Calculated properties

crystal  space group  case  experimental value  theory  remark  result
Zr3Co3Zn2Hg  Amm2  -3% biaxial strain in the (001) plane  -  r2SCAN  doubtful  average volume per atom 15.7 Å³/atom
AgTlO2  No. 166  -  -  HSE06  doubtful  computed direct band gap 0.736 eV
ScZrP2  R-3m  -  -  r2SCAN  -  density of states N(E) averaged over approximately EF ± 0.4 eV 0.349 states/eV per atom
Sn3Te2Se  No. 155  -  -  PBEsol  -  density of states N(E) averaged over approximately EF ± 0.2 eV 0.369 states/eV per atom; shear modulus (VRH average) 14.55 GPa; VRH-averaged elastic modulus E 39.30 GPa; single-crystal elastic constant C11 48.00 GPa; single-crystal elastic constant C12 32.17 GPa; single-crystal elastic constant C13 37.03 GPa
CuGa2SbS2  No. 119  on the lattice of CuGa2AsS2  -  MVS  -  computed direct band gap 0.400 eV
ordered PbMg2S0.5Se2.5  No. 156  -  -  r2SCAN  -  hole effective mass (harmonic mean over directions) 1.446 mₑ
Al7P2Bi3Sb2  No. 8  -  -  PET-MAD-S 1.6 (machine-learned potential)  -  shear modulus (VRH average) 31.12 GPa; VRH-averaged elastic modulus E 78.27 GPa; Poisson's ratio (Voigt–Reuss–Hill average) 0.257; isotropic aggregate VP 4.451 km/s; isotropic aggregate VS 2.544 km/s; Debye temperature ΘD from the average sound velocity 278.3 K
ordered Ba0.5Sr0.5Cl2  No. 123  -  -  PET-MAD-S 1.6 (machine-learned potential)  -  shear modulus (VRH average) 13.52 GPa; VRH-averaged elastic modulus E 35.98 GPa; single-crystal elastic constant C11 52.91 GPa; single-crystal elastic constant C12 31.23 GPa; single-crystal elastic constant C13 21.42 GPa; single-crystal elastic constant C33 65.00 GPa
CuNb  Pm-3m  on the lattice of CuHf  -  PBEsol  -  bulk modulus K 117 GPa
Li4Sr4Bi3Sb  I4mm  +1.5% uniaxial strain along [100], other dimensions held  -  GW (G0W0@r2SCAN)  -  computed band-gap energy 1.51 eV
Fe7Al  No. 225  -  -  OFR2  -  density of states N(E) averaged over approximately EF ± 0.2 eV 0.841 states/eV per atom; spin polarization ratio near the Fermi energy -53.10 %; maximum local spin moment 2.579 μB
LaTlS2  No. 166  -  -  MACE-MPA-0 (machine-learned potential)  -  wavenumber of the lowest-lying optical phonon at the Brillouin zone centre (negative if imaginary) 38.19 cm^-1
rhombohedral LaNiO3  -  -1.2% uniaxial strain along [1-100]  -  PBEsol+DMFT  -  largest paramagnetic-state d-shell local moment at long times 0.541 μB; max. instantaneous d moment 1.343 μB
W2MoCo  No. 166  -  -  PBEsol  without LO-TO splitting  highest Γ-point phonon frequency 244 cm^-1
Pt3SeS3Te2  P3m1  P3m1 order with 67% unlike pairs  -  HSE06+D3(BJ)  -  computed band-gap energy 0.00 eV
ordered Sn0.5Ge0.5Bi2Se4  No. 160  -  -  MACE-MPA-0 (machine-learned potential)  -  formation energy per atom -0.31 eV/atom
Ta2MoO8  Cmm2  +2.25% shear strain between [010] and [001]  -  PET-OMat-S (machine-learned potential)  doubtful: the cells may differ in a second way, such as a distortion that only some of them made, so their differences needn't come from the stated change  elastic strain energy 0.836 meV/atom
Fe6GaGe  No. 187  -  -  r2SCAN  -  average volume per atom 12.2 Å³/atom
Xe  No. 229  -  -  LDA  -  energy relative to fcc 12.05 meV/atom
Ru2Ge3  No. 167  -  Ru2Ge3 (tetragonal (high-temperature), P-4c2): band gap = 0.34 eV (high-temperature phase, from resistivity, resistivity vs temperature)  M11  doubtful  computed band-gap energy 5.20 eV
MgSc2GeO6  P-6m2  -  -  optPBE-vdW  -  hole effective mass (harmonic mean over directions) 1.306 mₑ
TiPd3  No. 59  +1.5% biaxial strain in the (001) plane  unstrained TiPd3 (Pm-3m): volume = 13.94 Å³/atom (diffraction)  MEAM (force field)  -  average volume per atom 15.1 Å³/atom
CsCl-type PbS  -  at 6 GPa  -  LDA  doubtful  density of states N(E) averaged over approximately EF ± 0.2 eV 0.431 states/eV per atom
Ti2C  No. 164  -  -  GFN1-xTB (tight binding)  -  bulk modulus K 206 GPa
MnRh5Cu2  No. 139  -  -  HSE06  -  density of states N(E) averaged over approximately EF ± 0.2 eV 0.634 states/eV per atom; spin polarization ratio near the Fermi energy 28.37 %; maximum local spin moment 4.242 μB
NbMo2Pt2Al6  No. 8  -  -  r2SCAN  -  cell parameter a 9.257 Å; b-axis lattice constant 3.768 Å; lattice parameter c 10.10 Å; density 8.219 g cm⁻³; average nearest-neighbor distance 2.628 Å; ∠(a, c) of the conventional cell 106.3 degrees
Ru3Ge  Fm-3m  -  -  MACE-MPA-0 (machine-learned potential)  -  formation energy per atom 0.19 eV/atom
Pb3H4Br2  No. 164  -  -  vdW-DF-cx  -  hole effective mass (harmonic mean over directions) 0.566 mₑ
K3Ag2AuAs2  No. 12  -2.4% biaxial strain in the (001) plane  -  r2SCAN  -  cell parameter a 10.30 Å; b-axis lattice constant 5.793 Å; lattice parameter c 8.054 Å; density 5.279 g cm⁻³; average nearest-neighbor distance 2.886 Å; distance from arsenic to the closest atom in its first coordination shell 2.525 Å
Pb2FeTaO6  No. 123  -  Pb2FeTaO6 (alloy, R3m): ordered moment = 3.08 μB (for Fe, 10 K, neutron powder diffraction)  HSE06  not the ground state  maximum local spin moment 4.259 μB
Ca4MgTe5  R-3m  -  -  r2SCAN  -  hole effective mass (harmonic mean over directions) 0.395 mₑ
RhSn4  No. 152  -  -  r2SCAN+D3(BJ)-ATM  -  density of states N(E) averaged over approximately EF ± 0.4 eV 0.285 states/eV per atom